Calculated properties

| Compound | Symmetry | observed | Functional | Cell volume per atom [Å3/atom] |
|---|---|---|---|---|
| Heusler LiPd2Ge | No. 225 | - | r2SCAN+rVV10 | 13.5 |
| zinc-blende copper(I) bromide | - | volume = 23.09 Å³/atom (diffraction) | vdW-DF-cx | 22.3 |
| cubic Ni2MnGa | No. 225 | - | B3LYP | 12.9 |
| hcp dysprosium | - | volume = 31.52 Å³/atom (diffraction) | vdW-DF3-opt2 | 30.3 |